Calculated properties

Experiment gives unstrained ScTe (P63/mmc) a volume of 24.71 Å³/atom (293 K, diffraction). With GGA-PBEsol, we obtain for ScTe [P6₃/mmc, #194] (+2% equibiaxial strain in (0001)) a volume of 25 Å³/atom.

With GGA-PBEsol, we obtain for Hf2TiGeO8 [Cmmm] a volume of 11 Å³/atom.